Computed values

| Formula | Space group | Case | measured | Theory | Remark | Result |
|---|---|---|---|---|---|---|
| Ge8SSe7 | Cm | +1.6% biaxial strain in the (001) plane | - | rev-vdW-DF2 | - | strain-induced change in total energy 3.224 meV per atom; ⟨σ∥⟩ (tension positive) 1.392 GPa |
| bcc Fe | - | -3.6% [001] uniaxial strain, lateral dimensions fixed | - | DFT-PBEsol | - | average distance from each atom to its closest neighbor 2.385 Å; minimum distance from Fe to its nearest neighbors 2.385 Å; maximum first-shell Fe–neighbour separation r_max 2.385 Å |
| TaCoAl2 | Fmmm | +0.8% uniaxial strain along [010] | - | DFT-PBEsol | - | cell volume per atom 14.4 Å³ per atom |
| TiHfCN | No. 123 | +0.8% [001] uniaxial strain | - | DFT-PBEsol | - | lowest zone-centre optic mode frequency (negative when imaginary) 222.3 cm-1 |
| tetragonal BaTiO₃ | - | - | smallest direct gap 3.13 eV (tetragonal, single crystal, 298 K, from k^2 extrapolation, optical absorption edge) | DFT-HSE06 | - | computed Eg^dir 3.550 eV |
| orthorhombic FeS₂ | - | +1.6% [001] uniaxial strain, lateral dimensions fixed | unstrained FeS2 (Pnnm): highest zone-centre phonon 455 cm⁻¹ (Raman scattering) | PET-MAD-S 1.6+D3(BJ) (machine-learned potential) | without LO-TO splitting | maximum zone-center phonon frequency (no LO-TO splitting) 453 cm-1 |
| ordered Si₀.₁₂₅Ge₀.₈₇₅ | No. 25 | under biaxial strain of +1% in the (100) plane | - | DFT-PBE | - | cell volume per atom 23.9 Å³ per atom |
| CuCd3Zn2O6 | P3m1 | - | - | MACE-MPA-0 (machine-learned potential) | without LO-TO splitting | maximum zone-center phonon frequency (no LO-TO splitting) 536 cm-1 |
| GeBiInSe₄ | - | nanosheet | - | HSE06@PBE | - | IP 5.94 eV |
| dolomite-type SrB₂SnO₆ | - | under biaxial strain of +3% in the (0001) plane | - | SCAN | - | computed Eg^dir 4.324 eV |
| AlB3N4 | Pmm2 | at 3 GPa | - | GFN1-xTB (tight binding) | doubtful | hole effective mass mh* harmonically averaged over directions 1.984 m_e |
| Mn₄GaAlC₂ | No. 187 | - | - | optB88-vdW | - | DOS within ~0.2 eV of EF 0.634 states/eV per atom; spin polarisation near the Fermi level -22.02 %; largest local spin magnetic moment μ_spin 1.687 μ_B |
| CaF2-type CoSi₂ | - | +1% [111] uniaxial strain | unstrained CoSi2 (Fm-3m): volume 12.87 Å³/atom (diffraction) | SevenNet-0 (machine-learned potential) | - | cell volume per atom 12.9 Å³ per atom |
| HfTa2Si6 | C222 | - | - | PW91 | - | DOS within ~0.2 eV of EF 0.214 states/eV per atom |
| CaMnSb₂ | No. 139 | at p = 8 GPa | - | rev-vdW-DF2+U | - | net magnetic moment μ 0.00 Bohr magnetons per atom |
| Ba₂SnTiO₆ | No. 123 | at p = 4 GPa | - | rigid-ion Morse (force field) | - | cell volume per atom 13.1 Å³ per atom |